Simulation summary

DFT (r2SCAN) predicts that Ca₅Au₂ (111) (space group C2/c, #15) has an electron work function of 2.71 eV.
r2SCAN+U predicts that Ca3Mo2O7 (space group Cc) has a largest atom-resolved magnetic moment of 1.05 μ_B, a μ_0M_s of 0.00 T and an energy change from FM to the most stable non-FM ordering of -39 meV per magnetic atom.
DFT (r2SCAN) gives BiAl(BO₃)₂ (space group C2, #5) a cell volume per atom of 13.5 Å³ per atom.
DFT (r2SCAN) predicts that Y₃Zr₂N₄ (space group C2/m, #12) (spin-orbit: if heavy) has a ρph(300 K) along the best-conducting direction (r2SCAN, SOC-corrected where applicable) of 43.49 micro-ohm cm, a ρ_max/ρ_min over directions (r2SCAN, SOC-corrected where applicable) of 1.79, a ρph(77 K) from Ziman's formula (r2SCAN, with any SOC correction) of 4.87 micro-ohm cm, a phonon-limited TCR at 300 K of 0.428 % per K, a τ_Drude (300 K, r2SCAN, SOC-corrected where applicable) of 11.2 fs and a ħω_p (r2SCAN, incl. any SOC correction) of 2.74 eV.
DFT (r2SCAN) gives Y₂FeCo₂ (space group Cmce, #64) a crystal density of 6.45 g cm⁻³, a formation energy with respect to competing phases of 78 meV/atom, a cohesive energy of 4.53 eV/atom and a D(EF) of 0.68 per eV per atom.
DFT (r2SCAN) gives gadolinium vanadate (GdVO₄) (space group I4₁/amd, #141) a K0 of 134 GPa. Measurements on it find a bulk modulus of 114.6 GPa (powder, ultrasonic measurements).
r2SCAN+U predicts that CrTiSbO₆ (space group P4̄2₁m, #113) has a cell volume per atom of 10.8 Å³ per atom.
a fit to the RPA's screening (on r2SCAN's bands) predicts that ordered AgIn₀.₅Ga₀.₅TeSe (space group C2, #5) has a screening parameter μ of 1.17 Å⁻¹.
hybrid DFT (HSE06) gives Ag25Bi3O18 (space group P-3) a theoretical electronic band gap of 1.06 eV.
r2SCAN+rVV10 gives dicalcium germanide (Ca₂Ge) (space group Fm3̄m, #225) a formation energy from the elements of -0.73 eV/atom.
G₀W₀@r2SCAN (with r2SCAN's spin-orbit coupling added) gives BiInSe (space group Pnma) a theoretical lowest direct G₀W₀ quasiparticle gap including SOC of 0.73 eV and a theoretical energy of the minimum direct gap above Eg in G₀W₀ with SO coupling of 0.06 eV.
DFT (r2SCAN) gives Sc₃Al₂B₂ (space group Cmmm, #65) a crystal density of 3.31 g cm⁻³, a formation energy with respect to competing phases of 25 meV/atom, a cohesive energy of 5.16 eV/atom and a D(EF) of 0.30 per eV per atom.